[LDA] ordered Sn0.25Ge0.25Si0.5O2 [C2], (100) biaxial strain, ε = +1.2% (remark: doubtful: it relaxed to a cell whose proportions differ from the given one's by over 8%): V/N = 12.8 Å3/atom
[PBEsol] CsCl-type TmCd [Pm-3m]: V/N = 25.3 Å3/atom [experiment: volume 24.21 Å³/atom (diffraction)]
[PET-OMAD-S+D3(BJ) (machine-learned potential)] CsPbBr2I [Amm2]: V/N = 41.6 Å3/atom
[PBE] CoCu4Si3 [P-31m]: V/N = 12.5 Å3/atom